First-principles data

| Formula | Symmetry | System | Theory | Remark | Result | measured |
|---|---|---|---|---|---|---|
| CdZn3Se4 | #160 | +2.4% biaxial strain in the (11-20) plane, other dimensions held | r2SCAN+D3(BJ) | - | energy relative to the unstrained cell 12.15 meV/atom; mean in-plane stress, positive in tension 3.235 GPa | - |
| Mg5CdPt4Au2 | #139 | - | rev-vdW-DF2 | doubtful: it includes the strain energy of another functional's geometry | energy of mixing from Mg3Pt2Au and Cd3Pt2Au in the P4/mmm structure 4.312 meV/atom | - |
| YMnPb | #194 | - | PBEsol+SOC | - | magnetic moment 1.1 μB/atom | - |
| In4GaP3Sb2 | #160 | +0.8% biaxial strain in the (11-20) plane | DFT (PBEsol) | - | lowest optical phonon at the zone centre (negative if imaginary) 26.83 cm⁻¹ | - |
| BaPdSnSi2 | I4mm | on the lattice of BaPdGeSi2 | DFT (PBEsol) | - | density of states within about 0.2 eV of the Fermi level 0.321 states/eV per atom; Drude plasma energy (mean over directions) 5.019 eV; Drude plasma energy (in the basal plane) 5.517 eV; Drude plasma energy (along c) 3.832 eV; resistivity times mean free path, ρλ (mean over directions) 15.64 10⁻¹⁶ Ω m²; resistivity times mean free path, ρλ (in the basal plane) 13.16 10⁻¹⁶ Ω m² | - |
| YAlWSe6 | #149 | - | r2SCAN meta-GGA | - | computed band gap 0.0 eV | - |
| Bi4Se3 | #166 | - | rMS-RPBEl | doubtful: it includes the strain energy of another functional's geometry | formation energy -0.2 eV/atom | - |
| Sc2TiN3 | #71 | on the lattice of Sc2ZrN3 | HSE12s | - | computed band gap 0.0 eV | - |
| D1a WNi4 | - | - | DFT (PBEsol) | - | resistivity at 300 K 27 μΩ cm | - |
| Ag2ZnSiSTe3 | #8 | - | DFT (PBEsol) | - | shear modulus (Hill average) 17.16 GPa; Young's modulus (Hill average) 46.49 GPa; highest zone-centre vibration of the computed cell 428.7 cm⁻¹; Poisson's ratio (Hill average) 0.354; longitudinal speed of sound in a polycrystal 3.663 km/s; transverse speed of sound in a polycrystal 1.741 km/s | - |
| MgCdZnTe2Se | #5 | - | HSE06 hybrid DFT | - | computed band gap 2.1 eV | - |
| MgHfAu4Zn2 | #123 | - | GAM | - | formation energy -0.2 eV/atom | - |
| potassium niobium oxide (KNbO3) | #148 | - | r2SCAN+D3(BJ) | without LO-TO splitting | highest zone-center phonon 793 cm-1 | KNbO3 (orthorhombic perovskite, Amm2): highest zone-centre phonon 602 cm⁻¹ (ceramic, 300 K, Raman scattering) |
| MoIrPt | #107 | - | DFT (PBEsol) | - | elastic Debye temperature 393.2 K | - |
| MgYCuZn | #216 | - | r2SCAN meta-GGA | - | volume 19 Å³/atom | - |
| Ga3AlAsSb3 | #25 | - | vdW-DF3-opt2 | - | computed band gap 0.0 eV | - |
| Hg4TeS3 | P-43m | - | PET-OMat-S+D3(BJ) (machine-learned potential) | - | volume 28 Å³/atom | - |
| SrPb2Te3 | P-3m1 | - | PET-MAD-S 1.6 (machine-learned potential) | - | elastic constant C44 34.50 GPa; Poisson's ratio (Hill average) 0.264; longitudinal speed of sound in a polycrystal 3.138 km/s; transverse speed of sound in a polycrystal 1.778 km/s; elastic Debye temperature 178.5 K | - |
| NbWVC3 | Amm2 | - | HISS | - | density of states within about 0.2 eV of the Fermi level 0.301 states/eV per atom | - |
| RbMgAgTe2 | #119 | -1% uniaxial strain along [001] | r2SCAN meta-GGA | doubtful: two programs disagree under PBEsol | birefringence (extraordinary less ordinary index) -0.144 | - |
| SrAl2SnSi | I4mm | - | DFT (PBEsol) | - | computed band gap 0.0 eV | - |
| PbZn3Se2Te2 | #38 | - | DFT (PBEsol) | - | hole mass (harmonic mean over directions) 0.529 m_e; shear modulus (Hill average) 18.59 GPa; Young's modulus (Hill average) 49.08 GPa; Poisson's ratio (Hill average) 0.320; longitudinal speed of sound in a polycrystal 3.366 km/s | - |
| Mo2SSe2Te | #156 | on the lattice of Sn2SSe2Te | LDA (VWN) | - | density of states within about 0.2 eV of the Fermi level 0.784 states/eV per atom; spin polarisation near the Fermi level 27.82 %; largest spin moment on one atom 1.492 μB | - |
| SrMg2H6 | P4/mmm | - | HSE06 hybrid DFT | - | formation energy -0.4 eV/atom | - |
| TiSiC2 | #186 | - | DFT (PBEsol) | - | elastic constant C13 129.9 GPa; elastic constant C33 243.5 GPa; elastic constant C44 54.54 GPa; Poisson's ratio (Hill average) 0.320; longitudinal speed of sound in a polycrystal 8.959 km/s; transverse speed of sound in a polycrystal 4.609 km/s | - |
| Pb3SiO8 | R-3 | - | DFT (PBEsol) | - | volume 11 Å³/atom | - |
| ZnCdHg3STe4 | #8 | - | r2SCAN meta-GGA | - | mean distance from Cd to its 4 nearest neighbours 2.764 Å; mean distance from Zn to its 4 nearest neighbours 2.658 Å | - |
| Zr2AgGa | Pmm2 | - | PET-MAD-S 1.6 (machine-learned potential) | doubtful | volume 19 Å³/atom | - |
| OsCuAl | #129 | - | HSE06 hybrid DFT | - | computed band gap 0.0 eV | - |
| MgNi2Ga | #123 | on the lattice of MgPt2Ga | HSE06 hybrid DFT | - | magnetic moment 0.1 μB/atom | - |
| chalcopyrite copper indium ditelluride | - | - | DFT-LDA | doubtful: it includes the strain energy of another functional's geometry | formation energy -0.2 eV/atom | formation enthalpy -107.1 kJ/mol |
| C3Si7 | #160 | - | MACE-MPA-0 (machine-learned potential) | without LO-TO splitting | highest zone-center phonon 664 cm-1 | - |